Calculated properties

DFT-PBEsol run on SnHgAu2SeTe3 [Cm] finished: unit cell dimension a = 8.964 angstrom, unit cell dimension b = 8.964 angstrom, lattice constant c = 7.616 angstrom, crystallographic density D_x = 7.843 g/cm^3, ⟨d_NN⟩ = 2.643 angstrom, angle β between the conventional lattice vectors a and c = 125.6 °
DFT-r2SCAN run on palladium silicide [P4/nmm] finished: unit cell dimension a = 3.756 angstrom, lattice constant c = 6.208 angstrom, crystallographic density D_x = 9.138 g/cm^3, ⟨d_NN⟩ = 2.355 angstrom, average distance d_avg from Si to the 9 nearest atoms = 2.572 angstrom [experiment: Pd2Si (Fe2P type, P-62m): density 9.589 g/cm³ (X-ray density)]
DFT-r2SCAN run on GeSi2 [P-3m1], (0001) in-plane biaxial strain of -0.5% finished: unit cell dimension a = 3.876 angstrom, lattice constant c = 9.552 angstrom, crystallographic density D_x = 3.442 g/cm^3, ⟨d_NN⟩ = 2.363 angstrom, shortest Si–neighbor distance in the first coordination shell = 2.342 angstrom, distance from silicon to the furthest atom in its first coordination sphere = 2.404 angstrom
DFT-r2SCAN run on NiTiGe [Pnma] finished: unit cell dimension a = 6.233 angstrom, unit cell dimension b = 3.724 angstrom, lattice constant c = 7.097 angstrom, crystallographic density D_x = 7.225 g/cm^3, ⟨d_NN⟩ = 2.437 angstrom [experiment: a = 6.244, b = 3.747, c = 7.147 Å (powder, experimental cell quoted from ICSD 53862, on the paper's own axes), density 7.11 g/cm³ (NiTiSi type, 293 K, X-ray density, X-ray diffraction)]